DFT results

When Li2PbGeS4 in C2/m, #12 is calculated with PET-OMat-S (machine-learned potential), the volume per atom is 20.9 Å³ per atom.

We ran PBE+D3 on Sn3Ge8C in Pm, #6 and found that its volume per atom is 24.5 Å³ per atom.

When LiTaO3 (lithium tantalum oxide) in P4/mbm, #127 is calculated with SevenNet-0 (machine-learned potential), the volume per atom is 11.6 Å³ per atom. As measured, LiTaO3 (R3c) has a volume of 10.56 Å³/atom (diffraction).

We ran DFT-LDA on CoPbH3 (cobalt lead hydride) in Cmcm, #63 (under an applied pressure of 4 GPa) and found that its volume per atom is 9.6 Å³ per atom.

When Sc2AlGaO6 (scandium aluminum gallium oxide) in R3, #146 is calculated with MACE-MPA-0 (machine-learned potential), the volume per atom is 10.7 Å³ per atom.

When MnCoNi2 intermetallic in Pmmm, #47 (uniaxial strain ε = -0.5% along [100]) is calculated with DFT (PBEsol), the volume per atom is 10.6 Å³ per atom.

We ran DFT (PBEsol) on TiRuNi2Si8 (titanium ruthenium nickel silicide) in P2/m, #10 (under an applied pressure of 4 GPa) and found that its volume per atom is 13.8 Å³ per atom.

We ran DFT (PBE) on TaHf2C3 (tantalum hafnium carbide) in Immm, #71 and found that its volume per atom is 12.0 Å³ per atom.

When fcc Nb is calculated with DFT (PBEsol), the volume per atom is 18.1 Å³ per atom. In experiments on Nb (Im-3m), the volume is 18.07 Å³/atom (diffraction).

When CdZnSeTe in P3m1 (+1.5% biaxial strain in the (10-10) plane) is calculated with DFT (PBE), the volume per atom is 30.0 Å³ per atom.

We ran DFT (PBEsol) on Nb2CP in Pmc21, #26 (under an applied pressure of 4.5 GPa) and found that its volume per atom is 13.5 Å³ per atom.

We ran DFT (PBE) on ScInAl2N4 (scandium indium aluminum nitride) in P3m1, #156 and found that its volume per atom is 13.0 Å³ per atom.

When alpha-TeO2 in P41212, #92 is calculated with WC, the volume per atom is 14.4 Å³ per atom. In experiments on TeO2 (P41212), the volume is 14.70 Å³/atom (diffraction).

We ran DFT (PBEsol) on Ba2SnNbO6 (barium tin niobium oxide) in P4/mmm, #123 and found that its volume per atom is 14.1 Å³ per atom.

When Co4NiSi10 (cobalt nickel silicide) in Immm, #71 is calculated with r2SCAN meta-GGA, the volume per atom is 12.5 Å³ per atom.

When SnGeO3 in C2/m, #12 is calculated with r2SCAN+D3(BJ), the volume per atom is 13.6 Å³ per atom.